With r2SCAN+D3(BJ)-ATM, we obtain for a gallium atom occupying an aluminum lattice site (Ga_Al) in Al2Cs2P2O9 (space group P-1, #2) (1/4 substitution) a computed largest energy gap near the Fermi level of 5.573 eV and a computed energy gap between occupied and unoccupied states of 5.573 eV. Calculations on the neutral oxygen vacancy (V_O) in cubic TiSrO3 (space group Pm-3m, #221) (40 atoms per supercell) with HSE06 yield a computed largest energy gap near the Fermi level of 3.127 eV and a computed energy gap between occupied and unoccupied states of 0.000 eV. In experiments on undoped TiSrO3 (Pm-3m), the band gap is 3.2 eV (bulk). With HSE06+SOC, we obtain for an iron atom occupying a cadmium lattice site (Fe_Cd) in wurtzite CdTe (1/18 substitution) (remark: doubtful) a computed largest energy gap near the Fermi level of 1.264 eV and a computed energy gap between occupied and unoccupied states of 1.264 eV. In the lab, CdTe (wurtzite, P63mc) shows a band gap of 1.53 eV (nanostructure, micro-photoluminescence). With HSE12s, we obtain for haradaite (VSrSi2O7) a computed largest energy gap near the Fermi level of 5.215 eV, a computed energy gap between occupied and unoccupied states of 5.215 eV and a maximum local spin moment of 0.816 μ_B. With LDA, we obtain for a silicon atom occupying a boron lattice site (Si_B) (site 2 of 2) in Ba5B4O10F2 (space group C2/c, #15) (1/8 substitution) (remark: doubtful) a computed largest energy gap near the Fermi level of 1.778 eV. With HSE06, we obtain for Ga2InPAs2 (space group P3m1, #156) a computed largest energy gap near the Fermi level of 0.725 eV and a computed energy gap between occupied and unoccupied states of 0.725 eV. Calculations on a neutral Hf vacancy (site 3 of 4) in Hf4SnSe9Te (space group Cm) (30-atom cell) with rMGGAC yield a computed largest energy gap near the Fermi level of 0.537 eV and a computed energy gap between occupied and unoccupied states of 0.000 eV. With DD-RSH-CAM, we obtain for AlCa3Na3Sb4 (space group P6_3mc, #186) a computed largest energy gap near the Fermi level of 1.161 eV and a computed energy gap between occupied and unoccupied states of 1.161 eV. Calculations on Hg2Cd3Se5 (space group Cm, #8) with r2SCAN+D3(BJ)-ATM yield a computed largest energy gap near the Fermi level of 0.328 eV and a computed energy gap between occupied and unoccupied states of 0.328 eV. Calculations on Hg substituting for In in LiZrPdIn (space group F-43m) (1 in 8) with HSE06 yield a computed largest energy gap near the Fermi level of 0.784 eV and a computed energy gap between occupied and unoccupied states of 0.000 eV. With CAM-B3LYP, we obtain for an iron atom occupying a zinc lattice site (Fe_Zn) in hexagonal ZnTe (space group P6_3mc, #186) (doped with 25% iron) (remark: doubtful: the moment doesn't fit the electron count, so bands are partly filled on this k-mesh) a computed largest energy gap near the Fermi level of 0.305 eV, a computed energy gap between occupied and unoccupied states of 0.000 eV, a total spin moment per cell of 3.75 μ_B and a maximum local spin moment of 3.352 μ_B. Experimentally, ZnTe (P63mc) has a band gap of 2.3 eV (nanostructure, micro-photoluminescence of single nanowires at room temperature). With HSE06, we obtain for a neutral zinc-on-copper antisite (Zn_Cu) in Zn-kapellasite (H6Cu3ZnO6Cl2) (36 atoms per supercell) (remark: doubtful) a computed largest energy gap near the Fermi level of 3.628 eV. With r2SCAN+D3(BJ)-ATM, we obtain for a tin atom occupying an iodine lattice site (Sn_I) (site 2 of 2) in a sheet of InLiI4O12 (1/8 substitution) a computed largest energy gap near the Fermi level of 1.755 eV and a computed energy gap between occupied and unoccupied states of 1.244 eV. Calculations on InGaAlAs3 (space group P3m1) with HSE06 yield a computed largest energy gap near the Fermi level of 0.991 eV and a computed energy gap between occupied and unoccupied states of 0.991 eV. Calculations on Al3InP4 (space group Cm, #8) with BEEF-vdW yield a computed largest energy gap near the Fermi level of 1.860 eV and a computed energy gap between occupied and unoccupied states of 1.860 eV. With HSE06+D3(BJ), we obtain for S substituting for Se (site 2 of 8) in Hf2ZrSnSe8 (space group P3m1) (1 in 24) a computed largest energy gap near the Fermi level of 1.077 eV and a computed energy gap between occupied and unoccupied states of 1.077 eV.